{"formula": "(112̄0)-oriented layered LiCoO₂ surface", "case": "d_slab = 8.5 Å", "xc": "LDA", "vacuum work function [eV]": 4.8, "observed": "LiCoO2 (R-3m): work function = 4.36 eV (p-type)"}
{"formula": "NiSi", "case": "(100) film, about 8 Å thick, with Ge for the outermost Si", "xc": "LDA", "vacuum work function [eV]": 4.7}
{"formula": "(001)-oriented C54 TiSi₂ surface", "sg": "Fddd", "case": "d_slab = 4.2 Å", "xc": "PBE", "vacuum work function [eV]": 4.0, "observed": "TiSi2 (Fddd): work function = 3.95 eV"}
{"formula": "Zr2SiGe", "sg": "P21/m", "case": "(010) surface, 7.7 Å film", "xc": "PBEsol", "vacuum work function [eV]": 3.6}
{"formula": "IrNiCuAl3", "sg": "P4mm", "case": "(110) surface, 6.3 Å film", "xc": "BLYP", "vacuum work function [eV]": 4.2}
{"formula": "ordered Ge₀.₅Si₀.₅P", "case": "Se-on-P substitution (site 5 of 6) in a sheet, 16.7% Se-doped", "xc": "PBEsol", "remark": "doubtful", "vacuum work function [eV]": 4.2}
{"formula": "HfZr", "sg": "P-6m2", "case": "(11-20) surface, 7.9 Å film", "xc": "PBE", "vacuum work function [eV]": 3.1}
{"formula": "Co₂NiSi₆ (cobalt nickel silicide)", "sg": "I4/mmm", "case": "(100) face, d_slab = 7.5 Å", "xc": "r2SCAN+rVV10", "vacuum work function [eV]": 5.2}
{"formula": "ZrPtSi (zirconium platinum silicide)", "sg": "Pnma", "case": "(010) face, d_slab = 3.9 Å", "xc": "AM05", "vacuum work function [eV]": 4.1}
{"formula": "(001)-oriented rutile-type VF₂ surface", "case": "d_slab = 4.9 Å", "xc": "PBE", "vacuum work function [eV]": 2.7}
{"formula": "W4Mo", "sg": "Fmmm", "case": "(010) surface, 6.7 Å film", "xc": "optB88-vdW", "vacuum work function [eV]": 4.6}
{"formula": "graphite (C)", "sg": "P63/mmc", "case": "sheet, 2 layers", "xc": "LDA", "remark": "doubtful", "vacuum work function [eV]": 4.5, "observed": "C (graphene monolayer, P63/mmc): work function = 4.47 eV (monolayer, UPS)"}
{"formula": "ZnIn₂S₄ (zinc indium sulfide)", "case": "two-dimensional (2D) nanosheet, +1.2% in-plane biaxial strain", "xc": "PBE+D3(BJ)", "remark": "doubtful", "vacuum work function [eV]": 4.4}
{"formula": "Co2FeAl", "sg": "Fm-3m", "case": "(110) surface, 8.0 Å film", "xc": "PBE", "vacuum work function [eV]": 4.5}
{"formula": "(111)-oriented intermetallic Be₃Mn surface", "sg": "Pm3̄m", "case": "d_slab = 5.6 Å", "xc": "r2SCAN", "remark": "doubtful", "vacuum work function [eV]": 4.9}
{"formula": "TiTaSi₄ (titanium tantalum silicide)", "sg": "Amm2", "case": "(010) face, d_slab = 5.3 Å", "xc": "PBE", "vacuum work function [eV]": 4.6}